DFT results

1. SrBi2O6 [#162], (10-10) plane strained biaxially by +4.5%, remaining dimensions unchanged: PBEsol E_strained − E_unstrained 30.95 meV atom⁻¹, mean in-plane stress (negative in compression) 6.214 GPa
2. BaSrSn [#216]: HSE12 calculated band gap E_g 0.87 eV
3. Ag2CoBr4 [#121]: PBEsol mean atomic volume 29.0 Å^3/atom
4. L12 Fe3Ge: HSE06 net magnetization 2.13 μ_B/atom [lab value: saturation moment per atom 1.65 μB (cubic)]
5. Sc2Ir3Zn [#164]: SG4 mean atomic volume 15.2 Å^3/atom
6. BaInAu2Zn2 [C2/m]: r2SCAN cell length a 7.846 Å, lattice parameter b 4.514 Å, lattice constant c 7.813 Å, ρ 9.324 g/cm^3, average nearest-neighbor distance 2.829 Å, mean interatomic distance between indium and its 12 nearest neighbouring atoms 2.997 Å
7. platinum monoboride [#139]: HSE06 (remark: without LO-TO splitting) ω_max(Γ) 969 cm⁻¹
8. Sc3Au2Zn [#123]: HSE06 calculated band gap E_g 0.00 eV
9. NbMo3 [#225]: MACE-MPA-0 (machine-learned potential) longitudinal wave speed c_L in a polycrystal 6.692 km s⁻¹, polycrystalline transverse sound velocity 3.241 km s⁻¹, θ_D from elastic constants 427.8 K
10. MnCu2Al Heusler alloy [Fm-3m]: HISS DOS within ~0.2 eV of E_F 0.262 states/eV per atom, spin polarization near the Fermi level -23.02 %, maximum site-projected spin moment 4.414 Bohr magnetons [lab value: ordered moment 3.7 μB (for Mn, 77 K, neutron diffraction)]
11. Li2AcGaSe3S [#8]: PBEsol lowest optical phonon frequency at Γ (imaginary shown as negative) 72.98 cm⁻¹, average high-frequency dielectric constant 6.787, polarization-averaged long-wavelength refractive index 2.605
12. zirconium orthosilicate [#125]: PBEsol heat of formation -3.11 eV atom⁻¹ [lab value: ZrSiO4 (α, I41/amd): formation enthalpy -2031.2 kJ/mol (298 K)]
13. NbInPb [#63]: HSE06 heat of formation 0.19 eV atom⁻¹
14. BiInS3 [#36]: r²SCAN+D3(BJ) heat of formation -0.64 eV atom⁻¹
15. rock-salt barium telluride, (001) plane strained biaxially by +1.5%, remaining dimensions unchanged: r2SCAN average nearest-neighbor distance 3.531 Å, shortest bond length from Ba to its first coordination sphere 3.531 Å, distance from Ba to its farthest first-shell neighbor 3.584 Å
16. alpha-zinc pyrovanadate [#15], -1% strain applied along the [001] axis: r2SCAN lowest optical phonon frequency at Γ (imaginary shown as negative) 72.08 cm⁻¹, average high-frequency dielectric constant 4.153, polarization-averaged long-wavelength refractive index 2.038
17. Au2HgSnSeTe3 [#8]: PBEsol lowest optical phonon frequency at Γ (imaginary shown as negative) 14.01 cm⁻¹
18. LaMnSbO6 [#149]: PBEsol lowest optical phonon frequency at Γ (imaginary shown as negative) 121.0 cm⁻¹
19. K2NiF4-type Ca2SiO4 [I4/mmm], +2% biaxial strain in the (100) plane: MACE-MPA-0 (machine-learned potential) E_strained − E_unstrained 8.001 meV atom⁻¹, mean in-plane stress (negative in compression) 5.596 GPa
20. Sr2PCl [R-3m]: optB88-vdW calculated lowest direct bandgap 1.475 eV
21. Zr2Ti2PbSb [#107]: PBEsol (remark: without LO-TO splitting) ω_max(Γ) 293 cm⁻¹
22. RbKSe [#129]: PBEsol bulk elastic modulus 16 GPa
23. K4CdAs2 [#166]: PET-OMAD-S (machine-learned potential) bulk elastic modulus 15 GPa
24. CdPb3Sn2Se4Te2 [C2]: HSE06 (remark: doubtful: the cell and its end members may not have kept one structure) excess enthalpy over a mechanical mixture of Immm Pb2SnSe2Te and Immm Cd2SnSe2Te 4.075 meV atom⁻¹